With HSE06 hybrid DFT, we obtain for low-temperature lithium orthoarsenate a formation energy per atom of -2.00 eV per atom. When Li3AsO4 (Pmn21) is measured, the formation enthalpy is -1702 kJ/mol (298 K, Barin's thermochemical tables).